Calculations on KLiP2O6 in P21, No. 4 with DFT (r2SCAN) yield a volume of 14.2 Å³ per atom. As measured, KLiP2O6 (P21/c) has a volume of 13.83 Å³/atom (diffraction).
With hybrid DFT (HSE06), we obtain for Pt3P4S4 in R3, No. 146 a volume of 16.8 Å³ per atom.